Calculated properties

formula & symmetry & system & functional & remark & result & lab value \\
\hline
omega-phase titanium & - & - & EAM (force field) & - & volume per atom 18 A^3/atom & Ti (P63/mmc): volume 17.64 Å³/atom (diffraction) \\
magnesium metasilicate & Cm, no. 8 & - & rigid-ion Morse (force field) & doubtful: it relaxed to a cell whose proportions differ from the given one's by over 8%; without LO-TO splitting & highest optical phonon frequency at Γ 964 cm⁻¹ & MgSiO3 (R-3): highest zone-centre phonon 802 cm⁻¹ (powder, 293 K, Raman spectroscopy) \\
CaPbZr$_{2}$O$_{6}$ & Pmm2, no. 25 & 2.5 GPa & GGA-PBE & doubtful & average electron effective mass 0.88 m₀ & - \\
2H-aluminum nitride & - & -4.5% (11$\bar{2}$0) biaxial strain & GGA-PBE & - & lattice parameter along the a axis 3.053 Å; c 4.791 Å; ρ$_{calc}$ 3.388 g/cc; average distance from each atom to its closest neighbor 1.863 Å; shortest Al–X distance (X in the first shell) 1.863 Å; largest Al–ligand distance in the first coordination shell 1.880 Å & unstrained AlN (P63mc): a = 3.112, c = 4.982 Å (300 K); unstrained AlN (point group 6mm, P63mc): density 3.26 g/cm³ \\
Cu2GaInO4 & P-3m1 & - & HSE06+D3(BJ) & - & calculated band gap 1.8 eV & - \\
Pb2ZrSnO6 & P4mm & - & DFT-LDA & doubtful: it includes the strain energy of another functional's geometry & relative energy vs. the P4/mmm polymorph -32.90 meV atom⁻¹ & - \\
SnSi2O6 & C2 & +3% uniaxial strain along [100] & GGA-PBEsol & - & largest O–ligand distance in the first coordination shell 1.637 Å; average transverse strain -0.788 % & - \\
GaAlCO & P3m1, no. 156 & uniaxially strained by +1.2% along [0001] & PBE+D3(BJ) & - & volume per atom 12 A^3/atom & - \\
Hf$_{3}$ZrNb$_{2}$N$_{6}$ & P3m1, no. 156 & -3% (0001) biaxial strain & GGA-PBEsol & - & DOS within ~0.4 eV of E$_{F}$ 0.324 states/eV per atom & - \\
Cd$_{4}$Hg$_{2}$S$_{3}$Se$_{3}$ & P3m1, no. 156 & - & PBE+D3(BJ) & doubtful: it includes the strain energy of another functional's geometry & formation energy per atom -0.5 eV atom⁻¹ & - \\
HfMoN$_{2}$ & P$\bar{3}$m1, no. 164 & - & GGA-PBE & - & G$_{Hill}$ 189.9 GPa; polycrystalline Young's modulus (Hill) 466.1 GPa; elastic stiffness coefficient c$_{11}$ 465.7 GPa; elastic stiffness coefficient c$_{12}$ 151.1 GPa; elastic stiffness coefficient c$_{13}$ 173.7 GPa; elastic stiffness coefficient c$_{33}$ 677.3 GPa & - \\
HfCo$_{2}$ & Fd$\bar{3}$m, no. 227 & 3 GPa & PET-OMAD-S (machine-learned potential) & - & lowest optical phonon frequency at Γ (imaginary shown as negative) 113.7 cm⁻¹ & - \\
Mn2OF3 & Imma & - & r²SCAN & - & maximum spin magnetic moment on a single atom 4.490 Bohr magnetons & - \\
ordered GaAs$_{0.75}$P$_{0.25}$ & P$\bar{4}$3m, no. 215 & - & GGA-PBEsol & doubtful: the pseudopotential, basis or grid may have caused an error; without LO-TO splitting & highest optical phonon frequency at Γ 351 cm⁻¹ & - \\
SnCdSSe & R3m & on the lattice of SnGeSSe & r²SCAN & - & calculated minimum direct band gap 1.009 eV & - \\
Ti$_{3}$MoSi$_{3}$Ge & Pmm2, no. 25 & - & GGA-PBEsol & - & DOS within ~0.2 eV of E$_{F}$ 0.586 states/eV per atom & - \\
NbW3Se8 & Pmm2 & -1% biaxial strain in the (010) plane & PBE+D3(BJ) & - & largest Se–ligand distance in the first coordination shell 2.575 Å; out-of-plane strain ε$_{⊥}$ for the (010) orientation 0.383 % & - \\
PbCdTe$_{2}$ & P4/mmm, no. 123 & - & rVV10 & - & formation energy per atom -0.3 eV atom⁻¹ & - \\
InGaNSb & R3m & - & PET-OMat-S (machine-learned potential) & - & lowest optical phonon frequency at Γ (imaginary shown as negative) 56.93 cm⁻¹ & - \\
ordered CdS$_{0.75}$Se$_{0.25}$ & Pmm2, no. 25 & - & revPBE & - & calculated minimum direct band gap 0.919 eV & - \\
Si$_{2}$CGe & P3m1, no. 156 & - & GGA-PBE & - & lowest optical phonon frequency at Γ (imaginary shown as negative) 102.8 cm⁻¹ & - \\
NbN & Fm-3m & - & PET-MAD-S 1.6 (machine-learned potential) & - & G$_{Hill}$ 74.43 GPa; polycrystalline Young's modulus (Hill) 203.2 GPa; relative energy vs. the P63/mmc polymorph 205.7 meV atom⁻¹; VRH Poisson's ratio 0.365; longitudinal sound velocity v$_{l}$ (polycrystalline) 6.527 km s⁻¹; shear sound speed (polycrystalline) 3.008 km s⁻¹ & shear modulus 165 GPa (Voigt average of elastic constants measured by neutron scattering), Young's modulus 400 GPa (sound velocity), Poisson's ratio 0.26 (sound velocity); NbN (hexagonal epsilon-NbN, P63/mmc): longitudinal speed of sound 8.77 km/s (ceramic, 300 K, ultrasonic interferometry), transverse speed of sound 4.91 km/s (ceramic, 300 K, ultrasonic interferometry) \\
ordered CdSe$_{0.5}$Te$_{0.5}$ & P3m1, no. 156 & 2 GPa & PET-OMAD-S (machine-learned potential) & - & lowest optical phonon frequency at Γ (imaginary shown as negative) 24.15 cm⁻¹ & - \\
Ba$_{2}$SrHf$_{3}$O$_{9}$ & P4/mmm, no. 123 & - & SevenNet-l3i5 (machine-learned potential) & - & lowest optical phonon frequency at Γ (imaginary shown as negative) 33.24 cm⁻¹ & - \\
TaSiC$_{2}$ & P6$_{3}$mc, no. 186 & - & DFT-LDA & - & DOS within ~0.2 eV of E$_{F}$ 0.354 states/eV per atom & - \\
TiZrGe & Cmcm, no. 63 & -2.4% (001) biaxial strain & PET-MAD-S 1.6 (machine-learned potential) & - & strain energy per atom 14.83 meV atom⁻¹; ⟨σ$_{∥}$⟩ (tension positive) -5.670 GPa & - \\
Al$_{4}$TeSe$_{2}$S & P3m1, no. 156 & - & PBE+D3(BJ) & - & hole effective mass (harmonic mean over directions) 0.312 m₀ & - \\
Hf3ZrO8 & Amm2 & - & GGA-PBE & - & formation energy per atom -3.5 eV atom⁻¹ & - \\
magnesium metagermanate & Cm, no. 8 & - & r²SCAN & doubtful: it includes the strain energy of another functional's geometry & formation energy per atom -2.2 eV atom⁻¹ & MgGeO3 (phase not stated): formation enthalpy -1208.3 kJ/mol (298 K) \\
dimanganese antimonide & P4/nmm, no. 129 & - & GGA-PBEsol & not the ground state & net magnetization 1.7 Bohr magnetons per atom & saturation moment per atom 0.633 μB \\
Nb3Ru6Co2Ni & Pmm2 & at 4 GPa & PET-OMat-S (machine-learned potential) & - & volume per atom 14 A^3/atom & - \\
Mg$_{2}$ZnO$_{3}$ & P3m1, no. 156 & -0.8% (0001) biaxial strain & mBJ & - & hole effective mass (harmonic mean over directions) 1.447 m₀ & - \\